DFT results

compound  space group  case  functional  volume [Å^3/atom]  lab value
BaSrZr2O6  P4/mmm  P4/mmm site ordering, fraction of unlike pairs = 33%  PET-MAD-S 1.6 (machine-learned potential)  15  -
La2NiO4  I4/mmm  -  DFT-PBEsol  14  volume = 13.52 Å³/atom (diffraction)
Ba2SrHf3O9  P-3m1  -  SevenNet-l3i5 (machine-learned potential)  15  -
BiSbSe4  Cmcm  -  DFT-PBE  37  -